DFT results

We ran r2SCAN+D3(BJ) on KCuO (I4/mmm) and found that its volume is 19.1 Å³/atom. Experimentally, it has a volume of 19.82 Å³/atom (diffraction).

When bismuth tantalate (BiTaO<sub>4</sub>) (C2/c) is calculated with HSE06, the theoretical band gap is 4.25 eV. When BiTaO4 (P-1) is measured, the band gap is 3.06 eV (powder, UV-vis diffuse reflectance).

When HfTaMg<sub>2</sub> (P4/mmm) is calculated with PET-OMat-S (machine-learned potential) (remark: without LO-TO splitting), the top optical phonon is 290 cm-1.

When zirconium germanate (ZrGeO<sub>4</sub>) (I4<sub>1</sub>/a) is calculated with LDA, the volume is 10.1 Å³/atom. Experimentally, ZrGeO4 (I41/a) has a volume of 10.41 Å³/atom (diffraction).